Calculated properties

[a fit to the RPA's screening (on r2SCAN's bands)] Bi2Mg4O9 (P-3c1): range-separation parameter μ = 1.37 Å⁻¹
[DFT (r2SCAN)] ordered TiGe1.5Si0.5 (Pmma), (102) surface: E_surf = 1.26 J/m²
[the study of doping limits (r2SCAN+rVV10, against HSE06's band edges)] BeTe4Zn3 (P-43m): n-type doping limit below the conduction band minimum = 1.06 eV, p-type Fermi level limit above E_v = -0.69 eV, larger of the n-type and p-type doping limits = 1.06 eV
[DFT (r2SCAN)] YPdGe (Imm2): average volume per atom = 19.4 Å3/atom
[r2SCAN+rVV10] ordered Hg0.25Zn0.75Te (Pmn2_1): modulus of elasticity in shear = 21 GPa, modulus of elasticity = 56 GPa
[DFT (r2SCAN)] ZnSbO2Cl (P21/m): electronic dielectric permittivity ε_el (r2SCAN meta-GGA) = 4.49
[DFT (r2SCAN)] CdPPd5 (P4/mmm), (112) surface, slab: large: r2SCAN-calculated adsorption energy E_ads for CO = -2.031 eV
[DFT (r2SCAN)] AuC16O48Ti7 (P-1) (remark: the magnetic order is undecided): net magnetization = 0.01 μ_B/atom
[DFT (r2SCAN)] L12 lanthanum tristannide (Pm-3m): E_form = -0.56 eV per atom [experimental value: formation enthalpy = -243 kJ/mol, or -0.629 eV per atom (give or take 0.021, by direct calorimetry)]
[DFT (r2SCAN)] Ba3O5Sn (I4/mcm), (112) surface: E_surf = 0.69 J/m²
[DFT (r2SCAN)] AlNY3 (Pm-3m), (210) surface: E_surf = 1.53 J/m²
[hybrid DFT (HSE06)] Na4Bi2O5 (P-1): average volume per atom = 15.9 Å3/atom
[DFT (r2SCAN)] N5YZr4 (Immm): modulus of elasticity in shear = 157 GPa, modulus of elasticity = 387 GPa
[DFT (r2SCAN)] low-temperature Al11Mn4: maximum local magnetic moment = 2.62 Bohr magnetons, net magnetization = 0.12 T, absolute DOS spin polarization at E_F = 9 %
[DFT (r2SCAN)] Os2B3 (P63/mmc), (10-11) surface: E_surf = 2.98 J/m²
[DFT (r2SCAN)] Ho3O7Sb (Cmcm): signed distance to the hull of all other phases (positive above) = -47 meV atom⁻¹
[r2SCAN+U] fingerite (Cu11O26V6): B_0 = 79 GPa
[DFT (r2SCAN)] SrLa8MgSi6O26 (P3): net magnetization = 0.00 μ_B/atom
[DFT (r2SCAN)] GaPO4 (I-4), no spin: E_form = -2.31 eV per atom [experimental value: GaPO4 (trigonal, P3121): formation enthalpy = -1413 kJ/mol]
[DFT (r2SCAN)] Hf6N2O (P-31m), (11-21) surface: work function Φ = 3.85 eV
[r2SCAN+rVV10] CuPdAsSe2 (Cmc21), neutral As vacancy: net magnetic moment of the vacancy supercell relative to the pristine supercell = 0.00 Bohr magnetons
[DFT (r2SCAN)] MgZrAl2 (P4/mmm), (212) surface: E_surf = 1.63 J/m²
[DFT (r2SCAN)] CTiZr (F-43m): net magnetization = 0.00 μ_B/atom
[DD-RSH-CAM with spin-orbit coupling] S4SiZn2 (I-4): computed band gap E_g = 4.38 eV
[hybrid DFT (HSE06)] chalcopyrite MgP2Sn: computed band gap E_g = 2.11 eV
[r2SCAN+U] Ba7CaCr8F40 (P1) (remark: the magnetic order is undecided): maximum local magnetic moment = 2.38 Bohr magnetons, net magnetization = 0.00 T, energy gain of the FM state over the most stable alternative spin configuration = -1 meV per magnetic atom
[DFT (r2SCAN)] BiCsS4Si (P2_1/c), (20-1) surface: E_surf = 0.19 J/m²
[hybrid DFT (HSE06)] CaO9Sr2Zr3 (P4/mmm): computed smallest direct gap = 5.30 eV
[DFT (r2SCAN)] Hf2N2Zr (R-3m): E_form = -1.63 eV per atom
[PET-MAD, on structures that it relaxed and DFT didn't] Ga12RuTb4 (Im-3m), (111) surface (remark: on (111), next to Ga and Tb): N2 dissociation barrier starting from the gas-phase molecule, with energies and relaxed structures from a machine-learned interatomic potential = 1.35 eV, dissociation barrier of adsorbed N2 (MLIP, on MLIP-relaxed structures) = 2.71 eV, E_TS for N2 dissociation (relaxed and evaluated with an ML potential) = 1.346 eV, E_ads(dissociated N2, adjacent fragments, MLIP//MLIP) = -0.32 eV
[r2SCAN+rVV10] GdO3Ti (Pnma): ρ_calc = 7.22 g cm⁻³, signed distance to the hull of all other phases (positive above) = -13 meV atom⁻¹, cohesive energy per atom = 7.11 eV per atom
[DFT (r2SCAN)] Mo3Nb4Ti (Pmmm), single copper impurity atom: copper heat of solution = 0.44 eV, enthalpy of solution of Cu at saturation = 0.79 eV, Cu solute misfit volume ΔV = -4.4 Å3, enthalpy of solution at saturation relative to that from the pure element = 0.35 eV